First-principles data

| crystal | symmetry | system | theory | remark | result | expt. |
|---|---|---|---|---|---|---|
| Zn<sub>2</sub>Mg<sub>2</sub>SeTe<sub>3</sub> | Cm, #8 | - | vdW-DF3-opt2 | - | m<sub>e</sub>* 0.14 m0 | - |
| CsKSe | P42/mmc | on the lattice of CsRbSe | r²SCAN | without LO-TO splitting | highest Γ-point phonon frequency 110 cm-1 | - |
| Al<sub>4</sub>BAs<sub>5</sub> | R3m, #160 | - | HSE | - | computed bandgap energy 1.04 eV | - |
| Au<sub>3</sub>Ru | Pm-3m, #221 | - | GGA-PBEsol | - | mean atomic volume 16.1 Å³/atom | - |
| Sn<sub>3</sub>HfS<sub>7</sub>Se | P3m1, #156 | - | rVV10 | without LO-TO splitting | highest Γ-point phonon frequency 330 cm-1 | - |
| Tl2SBr3Cl3 | Fmm2 | - | DFT-LDA | - | orientationally averaged electronic relative permittivity ε<sub>r</sub>,∞ 6.903; direction-averaged n(0) 2.627 | - |
| AlInSb<sub>2</sub> | R3m, #160 | (0001)-plane biaxial strain: +0.75% | r²SCAN | - | computed bandgap energy 0.80 eV | - |
| Ga<sub>2</sub>CdO<sub>4</sub> | P-42m, #111 | (001)-plane biaxial strain: +2.4% | WC | - | computed minimum direct energy gap 1.404 eV | unstrained Ga2CdO4 (Fd-3m): band gap 3.5 eV (powder, diffuse reflectance) |
| Sn<sub>2</sub>Ru<sub>2</sub>LaSr | P4mm, #99 | - | optB88-vdW | doubtful: it includes the strain energy of another functional's geometry | ΔH<sub>f</sub> -0.44 eV/atom | - |
| BaHBrCl | Pm | - | r²SCAN | - | mean atomic volume 27.2 Å³/atom | - |
| PtZnC4N4 | P42/mcm | - | HSE | - | ΔH<sub>f</sub> 0.06 eV/atom | - |
| SnAu<sub>7</sub> | Fm-3m, #225 | - | HSE | without LO-TO splitting | highest Γ-point phonon frequency 138 cm-1 | - |
| AgScMg<sub>4</sub> | P4/mmm, #123 | - | AM05 | - | ΔH<sub>f</sub> -0.09 eV/atom | - |
| Cu<sub>4</sub>AgRh | F-43m, #216 | - | vdW-DF-cx | - | mean atomic volume 12.8 Å³/atom | - |
| ZrSe<sub>2</sub> | R3m, #160 | - | HSE06+D3(BJ) | - | computed minimum direct energy gap 1.577 eV | ZrSe2 (P-3m1): smallest direct gap 1.61 eV |
| CdPb<sub>4</sub>Te<sub>5</sub> | Immm, #71 | - | DFT-LDA | doubtful: the gap is so narrow that the bands may be crossed or inverted | computed minimum direct energy gap 0.834 eV | - |
| MoInZn2 | P4/mmm | - | r²SCAN | - | mass per unit volume 8.247 g cm⁻³; mean nearest-neighbor separation 2.776 Å; unit-cell edge length a 2.806 Å; lattice parameter c 8.735 Å; ⟨d<sub>NN</sub>⟩ (In site, 12-fold coordination) 3.032 Å | - |
| Au<sub>3</sub>Ta | I4/mmm, #139 | - | N12 | - | ΔH<sub>f</sub> 0.08 eV/atom | - |
| RuTa<sub>2</sub>Ti<sub>2</sub> | I4/mmm, #139 | - | r²SCAN | without LO-TO splitting | highest Γ-point phonon frequency 313 cm-1 | - |
| In<sub>2</sub>IrSr | Cmcm, #63 | - | HSE | - | computed bandgap energy 0.00 eV | - |
| Al<sub>4</sub>CuRu | R-3m, #166 | - | r²SCAN | - | ρ<sub>0λ</sub> along c 24.16 10⁻¹⁶ Ω m² | - |
| Sr<sub>3</sub>Na<sub>3</sub>AsSb<sub>2</sub> | P-62m, #189 | 4.5 GPa | r²SCAN | - | volume change -10.30 % | - |
| Ga3Al2P2Bi3 | R3m | - | AM05 | - | computed bandgap energy 0.00 eV | - |
| scheelite-type YVO4 | I41/a | -1% biaxial strain in the (100) plane | rev-vdW-DF2 | - | mean atomic volume 11.8 Å³/atom | unstrained YVO4 (I41/amd): volume 13.28 Å³/atom (diffraction) |
| Rb2TiCl6 | P-3m1 | - | PET-OMat-S (machine-learned potential) | - | mean atomic volume 29.8 Å³/atom | Rb2TiCl6 (Fm-3m): volume 27.13 Å³/atom (diffraction) |
| rutile-type ZrO2 | P42/mnm | +1% biaxial strain in the (001) plane | r²SCAN | without LO-TO splitting | highest Γ-point phonon frequency 762 cm-1 | unstrained ZrO2 (monoclinic, P21/c): highest zone-centre phonon 757 cm⁻¹ (highest Raman-active mode, Raman spectroscopy) |
| YLa<sub>3</sub>S<sub>8</sub> | P1, #1 | - | optPBE-vdW | doubtful: it relaxed to a cell whose proportions differ from the given one's by over 8% | computed bandgap energy 1.88 eV | - |
| NiC2N2SeS | Cm | - | rVV10 | - | ΔH<sub>f</sub> 0.17 eV/atom | - |
| alpha-cristobalite SiO<sub>2</sub> | P4<sub>1</sub>2<sub>1</sub>2, #92 | - | HSE06+BSE | - | lowest direct exciton binding energy 1.259 eV; index of refraction n at a wavelength of 589 nm accounting for electron-hole attraction 1.527 | refractive index 1.487 (low-cristobalite, at 589 nm, 298 K, synthetic, mean index, white light, immersion); SiO2 (α-quartz, P3121): exciton binding energy 0.6 eV (single crystal, approximate, absorption edge minus first exciton peak) |
| GaAl2As3 | I-4m2 | - | GGA-PBEsol | - | mean atomic volume 23.0 Å³/atom | - |
| Cd<sub>2</sub>Sb<sub>2</sub>O<sub>7</sub> | C2/m, #12 | - | GGA-PBEsol | - | bulk modulus 82 GPa | - |
| BaAs<sub>3</sub> | P2<sub>1</sub>/c, #14 | - | PET-MAD-S 1.6 (machine-learned potential) | - | mean atomic volume 29.1 Å³/atom | - |